Formula; Symmetry; Case; expt.; Functional; Remark; Result
PtBaP; P2₁3; -; a = 6.533 Å (cubic LaIrSi-type, 300 K, powder X-ray diffraction); DFT (LDA); -; lattice parameter a 6.453 Å
HfZrN2; P4/mmm; -; -; PET-MAD-S 1.6 (machine-learned potential); -; enthalpy of formation -1.9 eV atom⁻¹
(110) aluminum arsenide surface; -; 6.1 Å film; bulk AlAs (F-43m): band gap 2.16 eV (298 K); HSE06@PBE; -; calculated VBM–CBM gap 0.9 eV
GeSi₃O₈; P4̄; Ga_Si (site 2 of 2), 1 in 6; -; DFT-PBEsol; doubtful: it includes the strain energy of another functional's geometry; ΔE_sub 5.4 eV
Al₃Ga₂InP₆; P31m; -; -; DFT-PBEsol; -; volume 21 Å³ per atom
silicon disulfide; -; (110) thin film, about 10 Å thick, with Te for the outermost S; -; DFT-PBEsol; -; electron affinity 4.2 eV
Al₃YN₄; Cmmm; -; -; DFT-r2SCAN; -; "G_VRH 154.0 GPa; E_VRH 377.6 GPa; Poisson's ratio (Hill) 0.226; polycrystalline P-wave velocity 9.601 km s⁻¹; aggregate shear-wave velocity VS 5.713 km s⁻¹; Debye temperature from elastic constants 875.9 K"
TaTiS₂; Imm2; -; -; DFT-PBE; -; enthalpy of formation -1.1 eV atom⁻¹
Al2AsSb; R3m; (11-20) surface, 6.3 Å film; -; SCAN; doubtful: it includes the strain energy of another functional's geometry; specific surface energy 0.8 J/m²
NbV₂N₃; P6̄2m; -; -; PET-OMat-S (machine-learned potential); -; enthalpy of formation -1.0 eV atom⁻¹
(110) AlGa₂Sb₃ surface; C222₁; 11.6 Å film; -; DFT-PBEsol; -; "mean nearest-neighbour (NN) spacing 2.669 Å; slab thickness d between the centres of the outermost atoms 10.46 Å; shortest interatomic distance 2.635 Å"
Hg2Zn2Se2TeS; R3m; -; -; PBEsol+D3(BJ); -; volume 25 Å³ per atom
cuprite copper(I) oxide; -; Mn_Cu, 1 in 32; -; DFT-PBE; -; "lattice parameter a 4.309 Å; average bond length at the dopant site (2 nearest neighbors) 1.901 Å; volumetric strain based on volume per atom 0.622 %"
(001) tetragonal rutile vanadium dioxide surface; -; 4.3 Å film; -; DFT-PBE; -; specific surface energy 1.4 J/m²
(110) cadmium telluride surface; -; 9.2 Å film; CdTe (cubic, F-43m): electron affinity 4.4 eV; DFT-PBE; -; electron affinity 3.7 eV
(112̄0) w-boron nitride surface; P6₃mc; 6.4 Å film; BN (hexagonal (h-BN), P63/mmc): smallest direct gap 6.4 eV (film, 300 K, photocurrent spectroscopy); non-SCC DFTB+LJ (tight binding); -; calculated smallest direct gap 4.485 eV
CoAuSi2; Pmn21; -; -; DFT (LDA); doubtful: the average over energy may be far from the value at the Fermi level itself, and can even change the other way; average DOS within approximately ±0.4 eV of the Fermi level 0.362 states/eV per atom
Sc₆Ga₃YN₁₀; Pm; -; -; DFT-PBEsol; -; volume 11 Å³ per atom
Heusler Pd₂LiGe; -; V_Pd[0], 32-atom cell, from the pure elements; -; DFT-PBEsol; -; defect formation energy 0.8 eV
In2Al5; C2/m; -; -; DFT (LDA); -; "lattice parameter a 8.942 Å; cell parameter along the b axis 2.964 Å; lattice parameter c 9.971 Å; calculated density 4.600 g cm⁻³; mean nearest-neighbour (NN) spacing 2.778 Å; β (conventional cell) 95.15 degrees"
ferroelectric LiNbO3; R3c; -; density 4.628 g/cm³ (ilmenite, single crystal), a = 5.148, c = 13.863 Å (trigonal, 298 K); DFT-PBEsol; -; "calculated density 4.667 g cm⁻³; mean nearest-neighbour (NN) spacing 1.916 Å; lattice parameter a 5.135 Å; lattice parameter c 13.82 Å; average nearest-neighbor distance around Nb (CN = 6) 1.999 Å"
tungsten disulfide; -; V_S[0] in a sheet, 36-atom cell; -; DFT-HSE06; -; IP 6.1 eV
MoWS₄; P3̄m1; -; MoWS4 (alloy, P63/mmc): band gap 1.4 eV (photoluminescence at ambient conditions); DFT-HSE06; -; "calculated largest energy gap near the Fermi level 1.285 eV; calculated highest occupied to lowest unoccupied eigenvalue gap 1.285 eV"
(112̄0) AlCo₂ surface; P3̄m1; 7.9 Å film; -; DFT-r2SCAN; -; "average DOS within approximately ±0.2 eV of the Fermi level 0.496 states/eV per atom; spin polarization ratio near the Fermi energy -23.33 %; maximum site-projected spin moment 2.129 μ_B"